Calculated properties

ordered AlAs0.5Sb0.5 (space group P-4m2, tetragonal), under uniaxial strain of -1% in the [110] direction by PBE+D3(BJ) => elastic strain energy 0.504 meV per atom, uniaxial stress σ (positive in tension) -0.604 GPa
PtIr3Cu6 (space group P-6m2, hexagonal), at 8 gigapascals by SevenNet-0 (machine-learned potential) => volume per atom 13.0 Å3/atom
InNi2Ag3 (space group P-6m2, hexagonal) by WC => density of states within about 0.2 eV of the Fermi energy 0.617 states/eV per atom
ordered Zr0.75Hf0.25O2 (space group P-4m2, tetragonal) by GW (G0W0@PBE) => calculated band-gap energy 5.70 eV
CdPbTe2 (space group Fd-3m, cubic) by PBEsol => enthalpy of formation -0.31 eV atom⁻¹
CsCl-type ZnY by r2SCAN => volume per atom 22.6 Å3/atom; vs expt.: volume = 22.90 Å³/atom (diffraction)
CaLi2SiO4 (space group I-42m, tetragonal) by rigid-ion Morse (force field) => volume per atom 10.5 Å3/atom; vs expt.: volume = 10.33 Å³/atom (diffraction)
GaIn2P2As (space group Imm2, orthorhombic) by LDA => enthalpy of formation -0.26 eV atom⁻¹
La2YScO6 (space group Amm2) by GW (G0W0@PBE) => calculated band-gap energy 4.85 eV
ordered PtGe0.5Si0.5 (space group P4/mmm, tetragonal) by MACE-MPA-0 (machine-learned potential) => minimum optical phonon frequency ω_min at the Γ point (imaginary modes negative) -56.60 1/cm
PbCaTi2O6 (space group P4/mmm) by PBEsol => volume per atom 11.7 Å3/atom
TiRuIrAl (space group P4mm), -1.5% uniaxial strain along [001] by PBE => volume per atom 14.1 Å3/atom
Co8NbTa2Ti (space group P3m1, trigonal) by PBEsol => cell parameter a 4.693 Å, lattice constant c 7.622 Å, mass density 11.13 g/cc, average nearest-neighbor distance 2.458 Å
ordered NiGe0.125Si0.875 (space group Pm, monoclinic) by GFN1-xTB (tight binding) (remark: doubtful: it relaxed to a cell whose proportions differ from the given one's by over 8%) => G_VRH 24.93 GPa, polycrystalline Young's modulus (Hill) 68.68 GPa
ordered Cd0.5Zn0.5Se (space group P3m1, trigonal), in the unit cell of CdZnS2 by Stillinger-Weber (force field) => G_VRH 35.55 GPa, polycrystalline Young's modulus (Hill) 94.50 GPa, elastic stiffness c11 123.2 GPa, elastic stiffness c12 62.34 GPa, elastic stiffness c13 74.71 GPa, elastic stiffness c33 177.8 GPa
Ti2W5 (space group Fmmm), +1% uniaxial strain along [100] by EAM (force field) => volume per atom 16.4 Å3/atom